DFT results

Calculations on Sn2Eu5As6 (space group Pbam) with PBE+U yield a net magnetization of 2.69 Bohr magnetons per atom.
Calculations on cobalt(II) selenide (space group P6_3mc) (at 3 GPa) with r²SCAN+rVV10 yield a density of states within about 0.2 eV of the Fermi energy of 0.721 states/eV per atom and an average band velocity magnitude at EF of 3.828 10⁵ m/s.
Experiment gives unstrained GaAs0.4P0.6 (alloy, F-43m) a band gap of 2.1 eV (300 K). Calculations on Ga5P3As2 (space group R3m) (-2.25% biaxial strain in the (0001) plane) with r²SCAN yield a computed energy band gap of 1.30 eV.
With PET-OMAD-S (machine-learned potential), we obtain for Y2ScAlN4 (space group Pmm2) a mean atomic volume of 14.1 A^3/atom.
With LDA (VWN), we obtain for AlGa3 (space group P-6m2) (remark: doubtful) a density of states within about 0.2 eV of the Fermi energy of 0.410 states/eV per atom and an average band velocity magnitude at EF of 12.81 10⁵ m/s.
With GGA-PBEsol, we obtain for ZrHfSrBaO6 (space group Pmmm) (+0.5% uniaxial strain along [001]) (remark: doubtful) a direction-averaged hole mass mh (harmonic mean) of 1.247 mₑ.
Calculations on AlIn2As3 (space group Pm) with MACE-MPA-0 (machine-learned potential) (remark: without LO-TO splitting) yield a highest Γ-point phonon frequency of 326 cm-1.
Calculations on Ba2SrTi3O9 (space group P4mm) with DFT-LDA yield a mean atomic volume of 12.1 A^3/atom.
Calculations on stannite CZTS (+0.8% biaxial strain in the (100) plane) with MACE-MPA-0 (machine-learned potential) yield a ΔE vs. the undeformed cell of 0.496 meV/atom and an average in-plane stress (tensile positive) of 0.484 GPa.
When BiSrO2I (Cmcm) is measured, a = 5.872, b = 13.534, c = 5.736 Å (diffraction, on the paper's own axes). Calculations on BiSrO2I (space group Cmcm) (-1.5% uniaxial strain along [100]) with GGA-PBEsol yield a cell parameter a of 5.762 Å, a length of lattice vector b of 13.49 Å, a lattice parameter c of 5.748 Å, a density ρ of 6.772 g cm⁻³, an average nearest-neighbor distance of 2.527 Å and a shortest bond length from Sr to its first coordination sphere of 2.457 Å.
With r²SCAN, we obtain for PZT 50/50 (space group P4/mmm) (on the lattice of Ba2ZrTiO6) (remark: doubtful) a CBM effective mass of 0.84 mₑ.
Experiment gives CaCu3Ti4O12 (Im-3) an ordered moment of 0.796 μB (for Cu, at 2 K, by neutron diffraction, on a single crystal). Calculations on quadruple perovskite calcium copper titanate with DFT-LDA yield a density of states within about 0.4 eV of the Fermi energy of 0.358 states/eV per atom and a maximum spin magnetic moment on a single atom of 0.001 μB.
Calculations on Mo3Ta3C4 (space group P3m1) with GGA-PBE yield a density of states within about 0.4 eV of the Fermi energy of 0.475 states/eV per atom.
With PET-MAD-S 1.6 (machine-learned potential), we obtain for Pd2Pt2GeSi3 (space group Pm) (-2.4% biaxial strain in the (001) plane) a mean atomic volume of 14.9 A^3/atom.
Calculations on AlScN2 (space group P4/mmm) with PET-OMAD-S (machine-learned potential) yield a mean atomic volume of 9.9 A^3/atom.
Calculations on Ge2SnTiO6 (space group P4/mmm) with GGA-PBE (remark: without LO-TO splitting) yield a highest Γ-point phonon frequency of 792 cm-1.
With GGA-PBE, we obtain for Be12Pt (space group I4/mmm) (+2.25% uniaxial strain along [001]) a computed energy band gap of 0.00 eV.
Experiment gives unstrained Nb2CAs (MAX phase, P63/mmc) a = 3.31, c = 11.9 Å. Experiment gives unstrained Nb2CAs (P63/mmc) a density of 8.05 g/cm³. With r²SCAN, we obtain for Nb2CAs MAX phase (space group P6_3/mmc) (+2.4% biaxial strain in the (0001) plane) a cell parameter a of 3.425 Å, a lattice parameter c of 11.65 Å, a density ρ of 7.650 g cm⁻³, an average nearest-neighbor distance of 2.367 Å, a shortest bond length from As to its first coordination sphere of 2.687 Å and a longest As–neighbour distance in the first coordination sphere of 2.687 Å.
With r²SCAN, we obtain for NbTaN2 (space group P-6) a mean atomic volume of 11.5 A^3/atom.
With GGA-PBE, we obtain for ZnMgSe2 (space group P3m1) (-0.8% biaxial strain in the (0001) plane) a mean atomic volume of 25.0 A^3/atom.
Calculations on Ni2LaSi3 (space group P6/mmm) (+2.4% biaxial strain in the (0001) plane, other dimensions held) with GGA-PBEsol yield an average nearest-neighbor distance of 2.551 Å, a shortest bond length from La to its first coordination sphere of 3.069 Å and a longest La–neighbour distance in the first coordination sphere of 3.271 Å.
With r²SCAN, we obtain for NbScSi4 (space group F222) a density of states within about 0.2 eV of the Fermi energy of 0.326 states/eV per atom.
With GGA-PBEsol, we obtain for InGa5N4As2 (space group P3m1) a computed energy band gap of 0.00 eV.
With GGA-PBE, we obtain for C5SiN8 (space group I-4) (remark: doubtful: it includes the strain energy of another functional's geometry) a ΔEf of 0.54 eV atom⁻¹.
With RPBE, we obtain for Ti2CN (space group R-3m) (+1% biaxial strain in the (0001) plane) a density of states within about 0.2 eV of the Fermi energy of 0.327 states/eV per atom and an average band velocity magnitude at EF of 5.989 10⁵ m/s.
Calculations on Ge4Si (space group Imma) (-1.5% biaxial strain in the (001) plane) with PET-OMat-S (machine-learned potential) yield a mean atomic volume of 22.7 A^3/atom.
Calculations on CrPtO2 (space group C2/m) (-1.5% uniaxial strain along [001]) with SevenNet-l3i5 (machine-learned potential) (remark: doubtful) yield a ΔE vs. the undeformed cell of 1.969 meV/atom and a uniaxial stress σ (positive in tension) of -3.418 GPa.
Calculations on Ta3Hf2C5 (space group R-3m) with PET-OMat-S (machine-learned potential) (remark: without LO-TO splitting) yield a highest Γ-point phonon frequency of 669 cm-1.
As measured, MgTiO3 (geikielite, R-3) at ambient pressure has a band gap of 3.7 eV. Calculations on geikielite (magnesium titanate) (at 2.5 GPa) with GGA-PBE yield a computed min. direct gap of 3.672 eV.
Measurements on Mg (P63/mmc) at ambient pressure find a volume of 23.79 Å³/atom (diffraction). Calculations on hcp magnesium (at 3 GPa) with PET-OMat-S (machine-learned potential) yield a mean atomic volume of 21.0 A^3/atom.
Calculations on schreibersite (triiron phosphide) with GGA-PBE yield a mean atomic volume of 11.2 A^3/atom.
With r²SCAN, we obtain for MoWC2 (space group Pmm2) (-0.8% uniaxial strain along [010]) (remark: doubtful) a uniaxial stress σ (positive in tension) of -4.784 GPa.